DFT results

## PbS, sheet
DFT-PBE results
electron affinity (EA): 2.8 eV

## monoclinic Sc3YAl2N6 (#8)
DFT-PBE results
me*: 0.66 m_0

## tetragonal Ba2ScTaO6 (#123), +0.5% (110) biaxial strain
DFT-PBE results
(110) out-of-plane strain: -0.295 %

## orthorhombic TiMo2NbO8 (#71), in the unit cell of TiV2NbO8
DFT-PBEsol results
D(E) averaged from about 0.4 eV below to about 0.4 eV above EF: 0.425 states/eV per atom

## ScInGa2O6 (Cm)
MACE-MPA-0 (machine-learned potential) results
remark: doubtful: it relaxed to a cell whose proportions differ from the given one's by over 8%
formation energy from the elements: -2.3 eV per atom

## 4H-Au (P63/mmc), +1.5% uniaxial strain along [0001]
DFT-PBEsol results
a-axis length: 2.872 Å
length of lattice vector c: 9.718 Å
ρ: 18.84 g/cm³
average nearest-neighbor distance ⟨dNN⟩: 2.872 Å
min. Au–1NN distance: 2.872 Å
maximum distance from Au to its first-shell neighbors: 2.942 Å
observed: unstrained Au (native gold, Fm-3m): density = 19.3 g/cm³

## Co3NiSi8 (Cmmm)
PET-MAD-S 1.6 (machine-learned potential) results
cell volume per atom: 13 Å³ per atom

## wurtzite AlP, +1% uniaxial strain parallel to [1-100]
GFN1-xTB (tight binding) results
softest optical mode frequency at q = 0 (negative if unstable): 93.64 cm⁻¹

## Hg3Sb2 (Pn-3m)
PBE+D4 results
remark: doubtful: it includes the strain energy of another functional's geometry
formation energy from the elements: 0.3 eV per atom

## B2 NiAl (Pm-3m)
PW91 results
elastic constant C44: 114.9 GPa
orientationally averaged unscreened plasma frequency: 7.175 eV
direction-averaged resistivity scaling figure of merit (ρ0λ): 7.365 10⁻¹⁶ Ω m²
Hill-averaged Poisson ratio: 0.307
speed of sound (longitudinal, polycrystalline): 6.574 km/s
shear sound speed (polycrystalline): 3.468 km/s
observed: C44 = 116.8 GPa (single crystal), Poisson's ratio = 0.318 (ultrasonic pulse-echo)

## rhombohedral GaLaO3 (R-3c), +2.4% biaxial strain in the (0001) plane
PET-MAD-S 1.6+D3(BJ) (machine-learned potential) results
cell volume per atom: 12 Å³ per atom
observed: unstrained GaLaO3 (R-3c): volume = 11.91 Å³/atom (diffraction)

## monoclinic GeSi2O6 (#5)
GLLB-SC results
remark: doubtful
orientationally averaged effective hole mass (harmonic average): 3.986 m_0

## tetragonal LiYSi2O6 (#123), P = 4 GPa
PET-OMat-S (machine-learned potential) results
elastic constant C44: 172.5 GPa

## cubic CaTiO3 (Pm-3m), at 8 GPa
DFT-PBEsol results
remark: without LO-TO splitting
highest optical phonon frequency at Γ: 642 cm⁻¹

## tetragonal perovskite PbTiO3
PBE0 results
theoretical band gap Eg: 3.9 eV

## tetragonal VTaC2 (#141), -1% uniaxial strain parallel to [100]
DFT-PBEsol results
D(E) averaged from about 0.2 eV below to about 0.2 eV above EF: 0.489 states/eV per atom
E_strain: 2.273 meV/atom
σ (uniaxial, tension positive): -7.354 GPa

## Cd3Te3O10 (P21)
HSE06@PBE results
theoretical minimum direct band gap: 3.514 eV

## CdMnSe2 (R-3m), -1.2% biaxial strain in the (0001) plane
MACE-MPA-0 (machine-learned potential) results
cell volume per atom: 22 Å³ per atom

## orthorhombic SnGe (#53), +1% (001) biaxial strain
PET-OMAD-S (machine-learned potential) results
E_strain: 1.129 meV/atom
half-trace of the in-plane stress tensor (compression negative): 0.625 GPa

## tetragonal Ge3Sn (#115), +2.4% uniaxial strain parallel to [110]
DFT-PBE results
D(E) averaged from about 0.2 eV below to about 0.2 eV above EF: 0.071 states/eV per atom
E_strain: 3.104 meV/atom
σ (uniaxial, tension positive): 1.589 GPa

## tetragonal Fe3Co2Mn (#123)
DFT-PBEsol results
D(E) averaged from about 0.2 eV below to about 0.2 eV above EF: 0.937 states/eV per atom
spin polarization near the Fermi level: 3.19 %
largest local spin magnetic moment μ_spin: 2.722 Bohr magnetons

## RbNaVO3 (Cmcm)
PBE+U results
a-axis length: 5.945 Å
length of lattice vector b: 11.12 Å
length of lattice vector c: 5.589 Å

## trigonal Ga4Se3S (#156)
HSE06@PBE results
theoretical minimum direct band gap: 1.750 eV

## CaCo2SnO6 (R32), at 6 GPa
DFT-PBEsol results
(V − V0)/V0: -2.844 %